{"compound": "CdMg3STe3", "space_group": "R3m", "method": "r2SCAN+rVV10", "formation energy [eV per atom]": -1.01}
{"compound": "Sn3TeSe8", "space_group": "R-3m", "system": "under +1.5% shear between [11-20] and [0001]", "method": "r2SCAN+D3(BJ)-ATM", "remark": "doubtful: the gap is so narrow that the bands may be crossed or inverted", "calculated smallest direct gap [eV]": 0.798}
{"compound": "TiSiO4", "space_group": "Cmmm", "system": "under 10 GPa pressure", "method": "DFT-r2SCAN", "lowest optical phonon at the zone centre (negative if imaginary) [cm⁻¹]": 148.9, "mean lattice thermal conductivity at 300 K [W/(m K)]": 37.28, "mean lattice thermal conductivity at 300 K with a single isotope of each element [W/(m K)]": 37.70}
{"compound": "Ga4SnSb2Se", "space_group": "I-42m", "method": "DFT-PBEsol", "volume [Å³ per atom]": 27.6}
{"compound": "NaLiRaSnSe4", "space_group": "I-4", "system": "+1.2% [001] uniaxial strain", "method": "DFT-r2SCAN", "lowest optical phonon at the zone centre (negative if imaginary) [cm⁻¹]": 56.06, "mean electronic relative permittivity": 4.944, "long-wavelength refractive index (mean over directions)": 2.224, "birefringence (extraordinary less ordinary index)": -0.006}
{"compound": "LiCuInAlS4", "space_group": "I-4", "method": "AM05", "remark": "doubtful: it includes the strain energy of another functional's geometry", "formation energy [eV per atom]": -0.81}
{"compound": "KNaTl2I4", "space_group": "P2/m", "system": "+3% [100] uniaxial strain", "method": "SevenNet-l3i5 (machine-learned potential)", "energy relative to the unstrained cell [meV/atom]": 0.941, "uniaxial stress, positive in tension [GPa]": 0.237}
{"compound": "zircon-type LuVO4", "experiment": "volume = 12.80 Å³/atom (298 K, diffraction)", "method": "r2SCAN+rVV10", "volume [Å³ per atom]": 12.6}